Computed values

A (11-20)-oriented surface of ZrSiC2 (space group P6_3mc, #186) (8.2 Å thick) was studied in GGA-PBE, where its electron affinity equals 2.5 eV.

Within GGA-PBE, the (100) surface of LiCoAs (space group P4/nmm) (7.5 Å film) is found to have a work function of 4.1 eV.

Within PBE+D3(BJ), cinnabar CdTe (remark: doubtful: it includes the strain energy of another functional's geometry) is found to have a formation energy of -0.3 eV/atom. In experiments on CdTe (F-43m), the formation enthalpy is -92.5 kJ/mol (single crystal, 298 K).

Within HSE06@PBE, an isolated sheet of InTe (space group P6_3/mmc, #194) (1 layer thick) is found to have an electron affinity of 3.6 eV.

beta-GeTe was studied in r²SCAN, where its computed band gap equals 0.2 eV. Experiment gives GeTe (R3m) an optical gap of 0.8 eV (crystalline, approximate absorption edge, probably Burstein-shifted above the true gap).

Within HSE06@PBE, the (10-10) surface of wurtzite ZnS (space group P63mc) (13.1 Å film) is found to have a computed smallest direct gap of 3.483 eV. Measurements on bulk ZnS (2H, P63mc) find a band gap of 3.91 eV (2 K, gap at Gamma).

Within r²SCAN+rVV10, GaAlO3 (space group Cc, #9) is found to have a computed smallest direct gap of 3.981 eV. In experiments on GaAlO3 (alloy, R-3c), the band gap is 6.45 eV (film, XPS energy-loss onset).

An isolated sheet of Sn2Ge2SSe3 (space group Pm, #6) (2-layer) was studied in rev-vdW-DF2 (remark: doubtful), where its cleavage energy equals 0.4 J/m2.

Within GGA-PBE, a (010)-oriented surface of ScNbSi4 (space group Amm2, #38) (7.3 Å thick) is found to have a work function of 4.5 eV.

Within GGA-PBE, a barium-on-strontium substitution (BaSr) in cubic SrTiO3 (site fraction 1/8) is found to have a lattice constant a of 3.950 Å, a mean distance from the doped site to its 12 nearest neighbours of 2.830 Å and a change in volume per atom of 0.883 %.

NaLiNb2O6 (space group R3, #146) was studied in LDA, where its computed band gap equals 4.0 eV.

A (100)-oriented surface of HfZrC (space group Pmn2_1, #31) (6.6 Å thick) was studied in LDA, where its mean distance to the nearest neighbour equals 2.154 Å, its distance between the film's outermost nuclei equals 4.825 Å and its shortest distance between two atoms equals 2.101 Å.